Computed values

When Cs2VCl4F2 in C2/m is calculated with r2SCAN+rVV10, the calculated band gap is 1.17 eV.

When Mg3Pd4Au3Sn2 in P-3m1 is calculated with r²SCAN, the calculated band gap is 0.00 eV.

We ran r²SCAN on LuTiF6 in Fm-3m and found that its calculated band gap is 0.82 eV.

When Ba2OI2 in Ibam is calculated with HSE, the calculated band gap is 4.14 eV.

We ran GGA-PBE on La4Hf3O12 in R-3 and found that its calculated band gap is 4.27 eV.

Measurements on BaAl(BO3)F2 (P-62c) find an optical gap of 7.52 eV (UV absorption edge). We ran HSE on barium aluminum borate difluoride in P-62c and found that its calculated band gap is 8.30 eV.

When LiPbBr3 in Pnma is calculated with HSE, the calculated band gap is 3.97 eV.

As measured, Cu2HgI4 (I-42m) has a band gap of 1.96 eV (film, optical measurement). We ran DD-RSH-CAM with spin-orbit coupling on beta-Cu2HgI4 in I-42m and found that its calculated band gap is 2.31 eV.

We ran HSE on Li5Ba3N in P63/mcm and found that its calculated band gap is 0.00 eV.

We ran DD-RSH-CAM with spin-orbit coupling on Ra2CaI6 in P-62m and found that its calculated band gap is 3.92 eV.

We ran HSE on CaSm2BeO5 in Pmc21 (remark: 4f levels left out) and found that its calculated band gap is 5.67 eV.

We ran HSE on TlPO2F2 in P-1 and found that its calculated band gap is 5.51 eV.

We ran HSE on sodium lanthanum oxide in C2/c and found that its calculated band gap is 5.12 eV.

We ran r2SCAN+rVV10 on thorium(IV) selenide in Fm-3m and found that its calculated band gap is 2.31 eV.

When Ca2InAl3P4 in P3m1 is calculated with HSE, the calculated band gap is 0.75 eV.

When Mn4Rh in I4/m is calculated with GGA-PBE, the calculated band gap is 0.00 eV.